Computed values

compound	space group	functional	remark	E_f [eV atom⁻¹]	lab value
fluorite UO2	-	rev-vdW-DF2	-	-3.4	formation enthalpy -1085 kJ/mol (cubic, 298 K)
cubic BaSnO3	Pm-3m	SCAN	-	-2.4	-
Co2MnGe	Fm-3m	optB86b-vdW	-	-0.2	formation enthalpy -126.4 kJ/mol (powder, 298 K, high-temperature direct synthesis calorimetry)
NiSO4	Cmcm	GGA-PBEsol	-	-1.2	formation enthalpy -873 kJ/mol, or -1.508 eV/atom (powder, 298.15 K, calorimetry)
CrS	No. 15	MACE-MPA-0 (a learned potential that was trained on PBE), at its own relaxed structure and not DFT's	in space group P6_3/mmc	-0.5	formation enthalpy -155.6 kJ/mol (monoclinic, 298 K)
Heusler InZrPd2	-	LDA	-	-0.7	-
BaV2O6·H2O	No. 19	GGA-PBEsol	-	-2.3	-
CrCuO2	No. 166	PBE+U	-	-1.7	formation enthalpy -670.8 kJ/mol (delafossite 3R, powder, 298 K, third-law analysis of literature emf data with measured heat capacity)
PtS	No. 131	HSE	-	-0.6	formation enthalpy -19.86 kcal/mol (298 K)
L21 SnNiCu2	-	rVV10	-	0.1	SnNiCu2 (alloy, Fm-3m): formation enthalpy -56.39 kJ/mol (298 K, tin solution drop calorimetry)
TiBa2Ge2O8	No. 35	r2SCAN+D4	-	-2.7	-
Bi2Sr2O5	No. 62	GGA-PBEsol	-	-2.0	-
rutile PbO2	-	BEEF-vdW	-	-0.8	formation enthalpy -277.4 kJ/mol (tetragonal, 298 K)
L12 Rh3Th	-	PBE0	-	-0.9	formation enthalpy -0.8335 eV/atom (cubic, 298 K)
monoclinic CrSrO4	-	PBE0	-	-2.2	formation enthalpy -1435 kJ/mol (monoclinic)
Fe2SiO4	Pnma	revPBE+D3	D3 may have made this false	-1.7	formation enthalpy -1479.9 kJ/mol (fayalite, 298 K)